{"compound": "Sr₂Au₃AlGe₄", "space_group": "P4̄m2, tetragonal", "system": "+0.8% uniaxial deformation along [001]", "method": "r2SCAN", "mean atomic volume [A^3/atom]": 21}
{"compound": "Fe5PtPdNi3", "space_group": "Amm2", "method": "PET-OMat-S (machine-learned potential)", "mean atomic volume [A^3/atom]": 12}
{"compound": "Mg₂CdZnTe₄", "space_group": "Cm, monoclinic", "method": "PBEsol", "mean atomic volume [A^3/atom]": 32}
{"compound": "NbRu2Al", "space_group": "Fm-3m", "method": "BLYP", "mean atomic volume [A^3/atom]": 15, "experiment": "volume 14.43 Å³/atom (diffraction)"}
{"compound": "Sr₂Pd₃CdBi₄", "space_group": "P4̄m2, tetragonal", "method": "PET-MAD-S 1.6 (machine-learned potential)", "mean atomic volume [A^3/atom]": 27}
{"compound": "cinnabar (HgS)", "space_group": "P3221", "system": "at 1.5 GPa", "method": "LDA", "mean atomic volume [A^3/atom]": 20, "experiment": "HgS (P3221) at ambient pressure: volume 23.55 Å³/atom (diffraction)"}
{"compound": "L21-TiNi₂Al", "system": "(001) plane strained biaxially by -0.8%", "method": "r2SCAN", "mean atomic volume [A^3/atom]": 12}
{"compound": "CrMnPt6", "space_group": "P4/mmm", "method": "r2SCAN", "mean atomic volume [A^3/atom]": 15}
{"compound": "InGa3Sb3As", "space_group": "R3m", "system": "-3% uniaxial strain along [11-20]", "method": "vdW-DF2", "mean atomic volume [A^3/atom]": 32}
{"compound": "Au₂ZnIn₃", "space_group": "Pn3̄m, cubic", "method": "optPBE-vdW", "mean atomic volume [A^3/atom]": 24}
{"compound": "dimagnesium titanate", "space_group": "Imma, orthorhombic", "system": "under an applied pressure of 16 GPa", "method": "rigid-ion Morse (force field)", "mean atomic volume [A^3/atom]": 10}
{"compound": "AlW₄Mo₅", "space_group": "P4/mmm, tetragonal", "method": "PBEsol", "mean atomic volume [A^3/atom]": 15}